{"compound": "GeP2S6", "space_group": "R3", "method": "r²SCAN+rVV10", "formation energy [eV per atom]": -0.26}
{"compound": "GaAlN2", "space_group": "P3m1", "method": "r2SCAN", "electronic permittivity": 4.76, "lowest optical vibration at Γ [cm⁻¹]": 191, "highest vibration at Γ, with the longitudinal shift [cm⁻¹]": 836, "mean frequency of the polar vibrations [cm⁻¹]": 589, "observed": "Al0.5Ga0.5N (alloy, P63mc): electronic permittivity = 4.4 (film, in the basal plane, infrared ellipsometry)"}
{"compound": "ErSiO", "space_group": "R-3m", "method": "HSE06", "density [g/cm³]": 7.02, "energy above competing phases [meV/atom]": 5}
{"compound": "Ti2V4O9", "space_group": "P-3c1", "method": "derived from Berry phases for the Born charges (r²SCAN+U)", "largest principal Born charge of V [e]": 4.96}
{"compound": "MgBe2Te3", "space_group": "Cc", "system": "temperature: 300, mass of: Be, mass: 65.4", "method": "Boltzmann equation in r²SCAN+rVV10, with Be's mass set to 65.4", "mean lattice thermal conductivity at 300 K by the Boltzmann equation in r2SCAN, with one element's mass changed [W/(m K)]": 10.17, "lattice thermal conductivity in its best direction at 300 K by the Boltzmann equation in r2SCAN, with one element's mass changed [W/(m K)]": 10.80, "lattice thermal conductivity in its worst direction at 300 K by the Boltzmann equation in r2SCAN, with one element's mass changed [W/(m K)]": 9.77, "ratio of the best direction's lattice thermal conductivity to the worst's at 300 K by the Boltzmann equation in r2SCAN, with one element's mass changed": 1.11, "mean lattice thermal conductivity with one isotope of each element at 300 K by the Boltzmann equation in r2SCAN, with one element's mass changed [W/(m K)]": 10.47, "mean width of the phonons, as a share of their frequency, at 300 K by the Boltzmann equation in r2SCAN, with one element's mass changed [%]": 0.59}
{"compound": "wurtzite-derived orthorhombic ZnSnN2 (010) surface", "space_group": "Pna2_1", "method": "r2SCAN", "surface energy [J/m²]": 1.63}
{"compound": "SrGa4Se7 (001) surface", "space_group": "Pc", "method": "r²SCAN+rVV10", "surface energy [J/m²]": 0.49}
{"compound": "CaHfPt2", "space_group": "Fm-3m", "method": "r2SCAN", "density [g/cm³]": 13.34, "energy above competing phases [meV/atom]": 175, "cohesive energy [eV/atom]": 5.89, "states at Fermi level [per eV per atom]": 0.50}
{"compound": "MgIn2SnAs4", "space_group": "I-42m", "method": "HSE06", "least vertical distance from the electrons' band to the next, near its edge, in HSE06, up to 5 eV [eV]": 1.15}
{"compound": "chalcopyrite CuGaS2", "method": "r2SCAN", "lattice thermal conductivity in its best direction at 300 K by the Boltzmann equation in r2SCAN [W/(m K)]": 11.91}
{"compound": "Zr2GeSi3", "space_group": "Pmmn", "method": "r2SCAN", "volume [Å³ per atom]": 17.1}
{"compound": "Sc7Ru2Te2", "space_group": "Imm2", "method": "PBEsol", "shear modulus [GPa]": 39, "Young's modulus [GPa]": 102}
{"compound": "SrThN2", "space_group": "R-3m", "method": "r2SCAN", "density [g/cm³]": 7.89, "energy above competing phases [meV/atom]": -177, "cohesive energy [eV/atom]": 5.86}
{"compound": "Cu2BeSiTe4", "space_group": "I-4", "system": "temperature: 300, grain: 20", "method": "Boltzmann equation in r²SCAN+rVV10", "mean lattice thermal conductivity at 300 K by the Boltzmann equation in r2SCAN [W/(m K)]": 12.51, "lattice thermal conductivity in its worst direction at 300 K by the Boltzmann equation in r2SCAN [W/(m K)]": 12.34, "ratio of the best direction's lattice thermal conductivity to the worst's at 300 K by the Boltzmann equation in r2SCAN": 1.02, "mean width of the phonons, as a share of their frequency, at 300 K by the Boltzmann equation in r2SCAN [%]": 0.87, "share of the lattice thermal conductivity that is tunnelling between modes at 300 K by the Boltzmann equation in r2SCAN [%]": 0.42, "mean lattice thermal conductivity in r2SCAN with dispersion forces at 300 K in grains of 20 nm [W/(m K)]": 2.27}
{"compound": "Sr4GaSi3", "space_group": "Amm2", "method": "r2SCAN", "bulk modulus [GPa]": 43}
{"compound": "HfZr2 (11-22) surface", "space_group": "P6/mmm", "method": "r2SCAN", "surface energy [J/m²]": 1.91}
{"compound": "ScPdAl", "space_group": "P-62m", "method": "r2SCAN", "net magnetic moment [μB per atom]": 0.00}
{"compound": "Ba2HfO4", "space_group": "I4/mmm", "method": "r²SCAN0", "volume [Å³ per atom]": 16.5}
{"compound": "TiSnO4", "space_group": "Cmmm", "method": "r2SCAN", "shear modulus [GPa]": 109, "Young's modulus [GPa]": 280}
{"compound": "BiSc3Te2 (010) surface", "space_group": "Immm", "method": "r2SCAN", "surface energy [J/m²]": 0.39}
{"compound": "Mg2SnSe4", "space_group": "Pnma", "method": "G₀W₀@r²SCAN, before the exciton", "calculated band gap by G0W0, before the exciton [eV]": 2.90}
{"compound": "wurtz-stannite Ag2CdGeS4", "method": "r2SCAN", "hydrostatic piezoelectric coefficient [pC/N]": 0.7, "least principal strain coefficient in a field along the polar axis [pC/N]": -7.2, "largest piezoelectric shear coefficient [pC/N]": 16.9, "largest coupling of a shear thickness vibration [%]": 5.7}
{"compound": "Ba5O(AsO4)3", "space_group": "P6_3/m", "method": "r2SCAN", "lowest optical vibration [cm⁻¹]": 39}
{"compound": "Sr2FeSbO6", "space_group": "P21/c", "system": "(11-2) surface", "method": "r²SCAN+U", "surface energy [J/m²]": 1.38}
{"compound": "Li2Cu3", "space_group": "I4/mmm", "method": "r²SCAN+rVV10", "net magnetic moment [μB per atom]": 0.00}
{"compound": "Sb2Se", "space_group": "P-3m1", "method": "HSE06 with spin-orbit coupling", "inversion energy by HSE06 (negative if inverted) [eV]": -1.08, "topological band gap by HSE06 [eV]": 0.00}
{"compound": "Sc4GeN3", "space_group": "P6_3/mmc", "method": "r2SCAN", "volume [Å³ per atom]": 13.3}
{"compound": "ZrNbO4F", "space_group": "Cc", "method": "r2SCAN", "density [g/cm³]": 4.92, "energy above competing phases [meV/atom]": 99, "cohesive energy [eV/atom]": 6.76}
{"compound": "MgZnSeS", "space_group": "P3m1", "method": "AMSET without the carriers' screening of phonons (r²SCAN's bands fitted to HSE06's, with spin-orbit coupling)", "share of polar phonons in the pure crystal's scattering of electrons at 900 K [%]": 95, "ratio of the best axis's peak power factor with electrons at 900 K by AMSET to the worst axis's at that doping": 1.4, "peak power factor with electrons at 900 K by AMSET along the best axis [μW/(cm K²)]": 4.5, "conductivity with 10¹⁹ electrons per cm³ at 900 K by AMSET [S/cm]": 64, "mobility with 10¹⁹ electrons per cm³ at 900 K by AMSET [cm²/(V s)]": 40}
{"compound": "Cu2CdGeTe2S2", "space_group": "C2", "method": "r2SCAN", "lattice thermal conductivity in its best direction at 300 K by the Boltzmann equation in r2SCAN [W/(m K)]": 3.84}
{"compound": "Ca2InGe2", "space_group": "P4/mbm", "method": "PBEsol", "formation energy [eV per atom]": -0.58}
{"compound": "CsAs2Te4 (10-1) surface", "space_group": "P1", "method": "r²SCAN+rVV10", "remark": "perhaps lowered by a distortion", "surface energy [J/m²]": 0.26}